NaLiCl2 (space group P4/mmm), -1.5% biaxial strain in the (001) plane by PBE (remark: without LO-TO splitting) -> highest phonon wavenumber at q = 0 (without LO–TO splitting) 235 cm⁻¹
sinoite (Si$_2$N$_2$O) by PW91 -> computed VBM–CBM gap 5.0 eV
Ga$_2$NP (space group P3m1), under biaxial strain of -3% in the (0001) plane by SevenNet-l3i5 (machine-learned potential) -> volume 16 Å^3/atom
orthorhombic perovskite ZnNaF$_3$, under biaxial strain of -3% in the (001) plane by r2SCAN -> strain-induced change in total energy 10.08 meV/atom, mean in-plane stress (negative in compression) -4.670 GPa
AlIn$_2$Sc$_3$N$_6$ (space group P3m1) by PBEsol -> computed minimum vertical band gap 1.469 eV
ZrSnPtSe6 (space group R3), -0.8% biaxial strain in the (0001) plane by LDA -> computed minimum vertical band gap 0.855 eV
hcp Pt, under biaxial strain of +3% in the (0001) plane by PBEsol -> volume 15 Å^3/atom; vs measured: unstrained Pt (Fm-3m): volume 15.09 Å³/atom (diffraction)
Lu2GaAlO6 (space group Cm) by PBE -> mass density 7.497 g/cm^3, ⟨d$_{NN}$⟩ 1.937 Å, lattice parameter a 12.28 Å, lattice constant b 3.278 Å, c-axis length 5.991 Å, lattice angle β of the conventional cell 94.23 deg
Ge$_2$Sn$_3$SiN$_8$ (space group Pm), under biaxial strain of +1.5% in the (100) plane by r2SCAN -> volume 14 Å^3/atom
ZnBa$_2$TeO$_6$ (space group Fm$\bar{3}$m) by PET-OMat-S (machine-learned potential) -> bulk modulus 113 GPa; vs measured: ZnBa2TeO6 (12-layer polytype, R-3m): bulk modulus 108 GPa (powder, synchrotron X-ray diffraction in a diamond anvil cell with neon)
Zn$_2$SnSb$_2$Te$_6$ (space group R3m) by rev-vdW-DF2 -> electronic density of states near the Fermi level (within about 0.4 eV) 0.149 states/eV per atom
Co$_{12}$La$_4$Ge (space group Im$\bar{3}$m) by PBE -> net magnetization 0.7 μ_B/atom